{"compound": "Nb1 O4 Ru1", "space_group": "Cmmm", "system": "+0.8% equibiaxial strain in (100)", "method": "DFT (PBEsol)", "net magnetic moment [μB per atom]": 0.04}
{"compound": "Sn5GeSi10", "space_group": "P2", "method": "DFT-LDA", "volume [Å³ per atom]": 24.0}
{"compound": "Co1 Pd1 Pt2 Si4", "space_group": "Pm", "method": "PET-OMat-S (machine-learned potential)", "formation energy [eV per atom]": -0.61}
{"compound": "Co3Ni3Cu2", "space_group": "Pmm2", "method": "PET-OMat-S (machine-learned potential)", "formation energy [eV per atom]": 0.07}
{"compound": "Al6 Co1 Ga6 Lu4", "space_group": "Im-3m", "method": "DFT (PBE)", "lattice constant a [Å]": 8.474}
{"compound": "C1 Cr1 Ta1 W1", "space_group": "P-3m1", "system": "P-3m1 chemical order, 0% hetero-pairs", "method": "DFT-LDA", "density of states within about 0.4 eV of the Fermi level [states/eV per atom]": 0.794}
{"compound": "fluorite-type lanthanum dihydride", "method": "r2SCAN meta-GGA", "density of states within about 0.2 eV of the Fermi level [states/eV per atom]": 0.304, "mean Fermi velocity [10⁵ m/s]": 5.341, "shear modulus (Hill average) [GPa]": 36.68, "Young's modulus (Hill average) [GPa]": 92.39, "elastic constant C11 [GPa]": 93.52, "elastic constant C12 [GPa]": 49.32}
{"compound": "cadmium chloride (CdCl2)", "space_group": "R-3m", "method": "MACE-MPA-0+D3(BJ) (machine-learned potential)", "lowest optical phonon at the zone centre (negative if imaginary) [cm⁻¹]": 120.3}
{"compound": "N3 Ta2 V1", "space_group": "P-6", "system": "-0.75% equibiaxial strain in (0001)", "method": "DFT (PBE)", "energy relative to the unstrained cell [meV/atom]": 2.695, "mean in-plane stress, positive in tension [GPa]": -4.971}
{"compound": "Co1 Ni1 Ru2 Si8", "space_group": "P4mm", "system": "under an applied pressure of 3 GPa", "method": "DFT (PBE)", "lattice constant a [Å]": 3.766, "lattice constant c [Å]": 11.71, "density [g/cm³]": 5.445, "mean distance to the nearest neighbour [Å]": 2.357, "shortest distance from Si to its first shell of neighbours [Å]": 2.290, "longest distance from Si to its first shell of neighbours [Å]": 2.745}
{"compound": "Al1 N3 Sc1 Y1", "space_group": "P21", "method": "DFT (PBE)", "hole mass (harmonic mean over directions) [m_e]": 1.207}
{"compound": "NaBiO3", "space_group": "R-3c", "method": "DFT (PBEsol)", "formation energy [eV per atom]": -1.15}
{"compound": "altaite (lead telluride)", "method": "DFT (PBEsol)", "density [g/cm³]": 8.312, "mean distance to the nearest neighbour [Å]": 3.222, "lattice constant a [Å]": 6.444, "mean distance from the Te site to its 6 nearest neighbours [Å]": 3.222, "experiment": "density = 8.25 g/cm³ (NaCl structure), a = 6.454 Å (300 K)"}
{"compound": "ordered Sn0.5Ge0.5Se2", "system": "nanosheet, biaxial in-plane strain ε = +1.2%", "method": "SCAN", "computed band gap [eV]": 0.50}
{"compound": "Nb1 S4 Sn1", "space_group": "P-6m2", "method": "DFT-LDA", "remark": "without LO-TO splitting", "highest zone-center phonon frequency [cm⁻¹]": 367}
{"compound": "TaMoS4", "space_group": "P-6m2", "system": "+2% biaxial strain in the (0001) plane, other dimensions held", "method": "PBE+D3(BJ)", "mean distance to the nearest neighbour [Å]": 2.450, "shortest distance from Ta to its first shell of neighbours [Å]": 2.467, "longest distance from Ta to its first shell of neighbours [Å]": 2.467}
{"compound": "Ba2GaTaO6", "space_group": "P4/mmm", "system": "-1.2% biaxial strain in the (100) plane", "method": "MACE-MPA-0 (machine-learned potential)", "lowest optical phonon at the zone centre (negative if imaginary) [cm⁻¹]": 51.57}
{"compound": "C1 Hf3 N2", "space_group": "C2/m", "system": "-3% equibiaxial strain in (001)", "method": "AM05", "density of states within about 0.4 eV of the Fermi level [states/eV per atom]": 0.236, "energy relative to the unstrained cell [meV/atom]": 45.33, "mean in-plane stress, positive in tension [GPa]": -22.19}
{"compound": "Bi1 Br1 In2", "space_group": "Imm2", "method": "r2SCAN+D3(BJ)-ATM+SOC", "density of states within about 0.2 eV of the Fermi level [states/eV per atom]": 0.273, "mean Fermi velocity [10⁵ m/s]": 6.794}
{"compound": "GeSi5C5Sn", "space_group": "Pm", "method": "PBE+D3(BJ)", "density of states within about 0.4 eV of the Fermi level [states/eV per atom]": 0.108}
{"compound": "Hg2 Se2 Sn1 Te1", "space_group": "I4/mmm", "method": "DFT (PBE)", "density of states within about 0.2 eV of the Fermi level [states/eV per atom]": 0.288}
{"compound": "Mg1 O8 Ta2 Zr1", "space_group": "Cm", "system": "+2% equibiaxial strain in (001)", "method": "PET-OMAD-S+D3(BJ) (machine-learned potential)", "energy relative to the unstrained cell [meV/atom]": 8.275, "mean in-plane stress, positive in tension [GPa]": 5.377}
{"compound": "β-SnS", "space_group": "Cmcm", "system": "-0.5% biaxial strain in the (100) plane", "method": "MACE-MPA-0+D3(BJ) (machine-learned potential)", "energy relative to the unstrained cell [meV/atom]": 0.176, "mean in-plane stress, positive in tension [GPa]": -0.257}
{"compound": "T′-praseodymium cuprate", "system": "+2.4% equibiaxial strain in (001)", "method": "DFT (PBE)", "lattice constant a [Å]": 4.066, "lattice constant c [Å]": 11.78, "density [g/cm³]": 6.982, "mean distance to the nearest neighbour [Å]": 2.225, "shortest distance from Cu to its first shell of neighbours [Å]": 2.033, "longest distance from Cu to its first shell of neighbours [Å]": 2.033, "experiment": "unstrained Pr2CuO4 (I4/mmm): a = 3.961, c = 12.22 Å (298 K, powder XRD)"}
{"compound": "GeSc2TiO6", "space_group": "R3", "method": "DFT-LDA", "volume [Å³ per atom]": 11.3}
{"compound": "As1 Mn1 Ru1", "space_group": "P-62m", "method": "SevenNet-l3i5 (machine-learned potential)", "volume [Å³ per atom]": 14.9, "experiment": "volume = 14.76 Å³/atom (diffraction)"}
{"compound": "ordered Hf0.5Zr0.5SiO4", "space_group": "I-4m2", "system": "+1.5% equibiaxial strain in (001)", "method": "MACE-MPA-0 (machine-learned potential)", "lowest optical phonon at the zone centre (negative if imaginary) [cm⁻¹]": 157.8}
{"compound": "Ni2GeSi", "space_group": "Pmn21", "system": "-1% biaxial strain in the (010) plane", "method": "optB88-vdW", "computed band gap [eV]": 0.00}
{"compound": "ordered ZnS0.875Se0.125", "space_group": "P3m1", "system": "under an applied pressure of 5 GPa", "method": "DFT (PBEsol)", "change in volume [%]": -5.570}
{"compound": "A15 Nb3Bi", "method": "DFT (PBEsol)", "volume [Å³ per atom]": 18.8}
{"compound": "WZ indium phosphide", "method": "PBEsol+D3(BJ)", "lowest optical phonon at the zone centre (negative if imaginary) [cm⁻¹]": 47.41}
{"compound": "Ba2YGaS5", "space_group": "Cmc21", "method": "DFT (PBEsol)", "lattice constant a [Å]": 4.003, "lattice constant b [Å]": 17.90, "lattice constant c [Å]": 12.77, "density [g/cm³]": 4.309, "mean distance to the nearest neighbour [Å]": 2.581, "shortest distance from S to its first shell of neighbours [Å]": 2.223}